Comparing methods with experiment: volume

### C8H11Br3Ti (P-1)
| source | value | notes |
|---|---|---|
| r2SCAN+rVV10 | 12.35 Å³/atom | calculated |
| expt. | 12.73 Å³/atom | 150 K, diffraction |

### C4H3BrN2O (P21/c)
| source | value | notes |
|---|---|---|
| r2SCAN+rVV10 | 11.21 Å³/atom | calculated |
| expt. | 11.87 Å³/atom | 173 K, diffraction |

### olivine-type Mn2GeSe4
| source | value | notes |
|---|---|---|
| DFT-r2SCAN | 23.47 Å³/atom | calculated |
| r2SCAN+rVV10 | 23.04 Å³/atom | calculated |
| expt. | 23.35 Å³/atom | diffraction |

### Ag2GeS3 (Cmc21)
| source | value | notes |
|---|---|---|
| r2SCAN+rVV10 | 21.94 Å³/atom | calculated |
| r2SCANh | 22.35 Å³/atom | calculated |
| HSEsol | 21.69 Å³/atom | calculated |
| DFT-HSE06 | 22.7 Å³/atom | calculated |
| r2SCAN+D3 | 21.91 Å³/atom | calculated |
| PBE0 | 22.66 Å³/atom | calculated |
| DFT (LDA) | 20.83 Å³/atom | calculated |
| DFT-r2SCAN | 22.36 Å³/atom | calculated |
| expt. | 22.06 Å³/atom | diffraction |

### LiCaSi2 (Pnma)
| source | value | notes |
|---|---|---|
| DFT-r2SCAN | 20.1 Å³/atom | calculated |
| DFT-PBE | 20.08 Å³/atom | calculated |
| r2SCAN+rVV10 | 19.93 Å³/atom | calculated |
| expt. | 20.26 Å³/atom | diffraction |

### AuCu3-type PuPd3
| source | value | notes |
|---|---|---|
| DFT-r2SCAN | 17.7 Å³/atom | calculated |
| expt. | 16.94 Å³/atom | diffraction |
| expt. | 17.17 Å³/atom | diffraction |
| expt. | 17.29 Å³/atom | diffraction |

### Li8Ce7Ge10 (Cmmm)
| source | value | notes |
|---|---|---|
| DFT-r2SCAN | 20.73 Å³/atom | calculated |
| expt. | 20.79 Å³/atom | 200 K, diffraction |

### YbNiIn4 (Cmcm)
| source | value | notes |
|---|---|---|
| DFT-r2SCAN | 21.9 Å³/atom | calculated |
| expt. | 22.15 Å³/atom | diffraction |